With PET-MAD-S 1.6 (machine-learned potential), we obtain for B27 TiSi (-0.8% biaxial strain in the (100) plane) a minimum optical phonon frequency ω_min at the Γ point (imaginary modes negative) of 165.5 cm-1.

With r2SCAN, we obtain for HfZr2Au3Ag3Zn3 [Imm2] an atomic volume of 17.5 A^3/atom.

Calculations on In₄Al₂PAs₅ [P3m1] with mBEEF yield an atomic volume of 26.1 A^3/atom.

With LDA, we obtain for 2H-GaAs (+3% biaxial strain in the (11-20) plane) a minimum optical phonon frequency ω_min at the Γ point (imaginary modes negative) of 59.10 cm-1.

Calculations on ordered Al₀.₅Ga₁.₅Se₂Te [Cm] with r2SCAN yield a minimum optical phonon frequency ω_min at the Γ point (imaginary modes negative) of 43.39 cm-1.

With LDA, we obtain for CaZn2PBr3 [Pm] (remark: without LO-TO splitting) an ω_max(Γ) of 376 cm-1.

With r2SCAN, we obtain for In₂Au₃P₅ [R3m] an atomic volume of 22.8 A^3/atom.

Calculations on Ca₂MgBiAs [Cmc2₁] with PBEsol (remark: without LO-TO splitting) yield an ω_max(Γ) of 278 cm-1.

With PET-MAD-S 1.6+D3(BJ) (machine-learned potential), we obtain for KLiAgVTe₄ [I4̄] a heat of formation of -0.57 eV/atom.

With optB88-vdW, we obtain for SrNi₂As₂ [I4/mmm] (-1.5% biaxial strain in the (100) plane) an atomic volume of 18.1 A^3/atom.

Calculations on CaO [P6₃/mmc] (+0.75% biaxial strain in the (0001) plane) with PBEsol (remark: without LO-TO splitting) yield an ω_max(Γ) of 516 cm-1. When unstrained CaO (Fm-3m) is measured, the highest zone-centre phonon is 295 cm⁻¹ (infrared dielectric response).

With HSE06, we obtain for B19 VPt [Pmma] (+4.5% uniaxial strain along [001]) an electronic density of states near the Fermi level (within about 0.2 eV) of 0.831 states/eV per atom, an average v_F of 4.013 10⁵ m/s, an E_strained − E_unstrained of 21.01 meV per atom and an applied uniaxial stress (σ > 0 for tension) of 10.30 GPa.

With r2SCAN, we obtain for RbKPdBr4 [Pmmm] (at 3 GPa) (remark: without LO-TO splitting) an ω_max(Γ) of 256 cm-1.

Calculations on ErInCu4 [F-43m] with PBEsol+SOC yield an electronic density of states near the Fermi level (within about 0.2 eV) of 1.303 states/eV per atom, a highest spin moment of any atom of 2.401 Bohr magnetons and a maximum on-site orbital magnetic moment (absolute value) of 3.358 Bohr magnetons.

With PBEsol, we obtain for CsLaTe2 [R3m] (remark: without LO-TO splitting) an ω_max(Γ) of 140 cm-1.

Calculations on ordered Mg₀.₅Zn₀.₅O [P6̄m2] (at 4 GPa) with LDA yield an atomic volume of 10.6 A^3/atom.

Calculations on LiTiRhSn [F4̄3m] with PBEsol yield a conduction-band effective mass of 0.90 m_e.

With r2SCAN, we obtain for TiAgF₆ [P1̄] (+1.5% biaxial strain in the (001) plane) a minimum optical phonon frequency ω_min at the Γ point (imaginary modes negative) of 87.34 cm-1.

Calculations on ZrSn3S6Te2 [P3m1] with r2SCAN+D3(BJ) yield a heat of formation of -0.72 eV/atom.

With optB88-vdW, we obtain for NbSi₂C₃ [P3m1] an electronic density of states near the Fermi level (within about 0.2 eV) of 0.510 states/eV per atom.

Calculations on Nb2ZrTiN4 [P3m1] (on the lattice of Hf2ZrTiN4) with r2SCAN yield an intrinsic resistivity at 300 K of 63.8 μΩ cm.

With r2SCAN, we obtain for Zr₂Mo₃Al [R3̄m] a heat of formation of -0.26 eV/atom.

Calculations on B₅N₄As [I4̄] with PBEsol yield a minimum optical phonon frequency ω_min at the Γ point (imaginary modes negative) of 374.3 cm-1, a ⟨ε_∞⟩ of 6.080, a lattice thermal conductivity (κ_xx + κ_yy + κ_zz)/3 at 300 K of 102.9 W/mK, a κ_L (⊥ c, 300 K) of 101.6 W/mK, a κ_L along the c axis at 300 K of 105.5 W/mK and an isotopically pure lattice thermal conductivity κ_pure at 300 K, averaged over x, y and z of 111.4 W/mK.

Calculations on HfSSe [P6₃mc] with optB88-vdW (remark: without LO-TO splitting) yield an ω_max(Γ) of 308 cm-1.

Calculations on Ge₂MgS₂Te [P3m1] with r2SCAN yield a minimum optical phonon frequency ω_min at the Γ point (imaginary modes negative) of 51.95 cm-1.

Calculations on BeCd₃S₂Se₂ [R3m] with r2SCAN+rVV10 (remark: doubtful: it includes the strain energy of another functional's geometry) yield a heat of formation of -0.77 eV/atom.

With N12-SX, we obtain for ordered Ga₀.₂₅Al₀.₇₅N [R3m] a calculated min. direct gap of 4.632 eV. Experimentally, Ga0.25Al0.75N (alloy, P63mc) has a band gap of 5.2 eV (film, doped, 295 K, photoluminescence).

Calculations on NbReMo2Se8 [Pmm2] (+3% biaxial strain in the (010) plane) with rVV10 (remark: without LO-TO splitting) yield an ω_max(Γ) of 290 cm-1.

With MACE-MPA-0 (machine-learned potential), we obtain for RuCu₈ [I4/mmm] (on the lattice of RuNi8) (remark: without LO-TO splitting) an ω_max(Γ) of 259 cm-1.

With PBEsol, we obtain for Ag₄TiSe₄ [I4̄2m] an isotropic shear modulus μ (Hill approximation) of 14.12 GPa, a Young's modulus E in the Hill approximation of 38.91 GPa, a C11 of 79.88 GPa, a C12 of 44.91 GPa and a C13 of 43.78 GPa.

With HSE06, we obtain for Ti₂Al₅ [C2/m] an electronic density of states near the Fermi level (within about 0.2 eV) of 0.416 states/eV per atom.

With PET-OMat-S (machine-learned potential), we obtain for CoP2O6 [P-31m] (on the lattice of CoAs2O6) (remark: without LO-TO splitting) an ω_max(Γ) of 760 cm-1.